{"compound": "Al7NP3As3", "space_group": "R3m", "system": "on the lattice of Ga7NP3As3", "method": "TASK", "calculated Eg [eV]": 1.45}
{"compound": "Lu2GeTe", "space_group": "I-42d", "system": "lattice parameters set to In2GeTe values", "method": "r2SCANh", "calculated Eg [eV]": 0.94}
{"compound": "AlBN2", "space_group": "Pmm2", "system": "pressurized to 8 GPa", "method": "hybrid DFT (HSE06)", "calculated Eg [eV]": 3.70}
{"compound": "TiV3C2N2", "space_group": "P-6m2", "method": "hybrid DFT (HSE06)", "calculated Eg [eV]": 0.00}
{"compound": "GaB4As3PSb", "space_group": "P1", "system": "ε_biax = +2% in the (100) plane", "method": "DFT (r2SCAN)", "calculated Eg [eV]": 1.05}
{"compound": "SnH3Cl", "space_group": "Cmc21", "method": "HSE06+D3", "calculated Eg [eV]": 5.71}
{"compound": "NiZrO3", "space_group": "R-3", "method": "DFT-PBEsol", "calculated Eg [eV]": 1.07}
{"compound": "RuZrWN2", "space_group": "R3m", "method": "revTPSS", "calculated Eg [eV]": 0.00}
{"compound": "PtSiCSn", "space_group": "Pmm2", "method": "hybrid DFT (HSE06)", "calculated Eg [eV]": 0.00}
{"compound": "Nb3As2", "space_group": "P4/m", "method": "optB88-vdW+SOC", "calculated Eg [eV]": 0.00}
{"compound": "Mg2Y3Sn", "space_group": "P-3m1", "system": "lattice parameters set to Mg2Y3Al values", "method": "DFT-PBEsol", "calculated Eg [eV]": 0.00}
{"compound": "PdGe (palladium monogermanide)", "space_group": "F-43m", "method": "hybrid DFT (HSE06)", "calculated Eg [eV]": 0.00}
{"compound": "ZrSi5N8", "space_group": "F-43m", "method": "GLLB-SC", "calculated Eg [eV]": 5.61}
{"compound": "In2Te", "space_group": "Fmm2", "method": "hybrid DFT (HSE06)", "calculated Eg [eV]": 0.00}
{"compound": "Hf2V3Rh", "space_group": "R-3m", "system": "ε_biax = +0.5% in the (0001) plane", "method": "OFR2", "calculated Eg [eV]": 0.00}
{"compound": "C6H2Br4", "space_group": "P21/c", "method": "HSE06+D3(BJ)", "calculated Eg [eV]": 4.46}
{"compound": "Ag2CdSiS2Se2", "space_group": "C2", "system": "+0.8% uniaxial strain along [010]", "method": "DFT (r2SCAN)", "calculated Eg [eV]": 1.08}
{"compound": "Ba2Ag4InPb3", "space_group": "P-4m2", "method": "DFT-PBEsol", "calculated Eg [eV]": 0.00}
{"compound": "CaOs4Sb12", "space_group": "Im-3", "system": "on the lattice of CaFe4Sb12", "method": "DFT-PBEsol", "calculated Eg [eV]": 0.00}
{"compound": "ZnSnP14", "space_group": "Pnma", "system": "under uniaxial strain of +3% in the [010] direction, other dimensions fixed", "method": "TASK", "calculated Eg [eV]": 1.69, "lab value": "unstrained ZnSnP14 (Pnma): band gap = 1.6 eV"}
{"compound": "MgSnS2", "space_group": "P4/nmm", "system": "on the lattice of MgSnSe2", "method": "DFT (LDA)", "calculated Eg [eV]": 0.75}
{"compound": "BiVO3", "space_group": "R3c", "method": "DFT (r2SCAN)", "calculated Eg [eV]": 0.00}
{"compound": "Co11Si5", "space_group": "Pm-3m", "method": "hybrid DFT (HSE06)", "calculated Eg [eV]": 0.00}
{"compound": "Cd2HgSnTe4", "space_group": "P1", "method": "r2SCANh", "calculated Eg [eV]": 1.04}